r2SCAN meta-GGA run on cubic boron arsenide, +1% biaxial strain in the (110) plane finished: calculated E_gap = 1.30 eV; vs experiment: unstrained BAs (cubic (zinc blende), F-43m): band gap = 1.82 eV (single crystal, 300 K, UV-visible absorption)
r2SCAN meta-GGA run on NaRbSe (P4/nmm) finished: calculated E_gap = 1.79 eV
EV93 run on SrAsPN4 (Cc), on the lattice of CaAsPN4 finished: calculated E_gap = 3.56 eV
HSE06 hybrid DFT run on Ti₂Li (I4/mmm), on the lattice of Ti2Ag finished: calculated E_gap = 0.00 eV
HSE03 run on TiMnSn₂O₈ (Immm) finished: calculated E_gap = 1.47 eV
HSE03 run on ScHf₅ (P-62m) finished: calculated E_gap = 0.00 eV
HISS run on In2ZnGeN4 (Pm) finished: calculated E_gap = 1.86 eV
GLLB-SC run on HfPtSi (F-43m), at 10 GPa finished: calculated E_gap = 1.76 eV